Calculated properties

crystal, symmetry, theory, volume [Å³ per atom], experimental value
Rh2Y3Si3, Cmcm, r2SCAN+rVV10, 19.0, -
thortveitite-type In2Si2O7, -, HSE06 hybrid DFT, 12.0, "volume = 11.89 Å³/atom (300 K, diffraction)"
TiK2GeSe4, I-42m, r2SCAN meta-GGA, 28.5, -
Dy7Ir2Te2, Imm2, r2SCAN meta-GGA, 26.6, -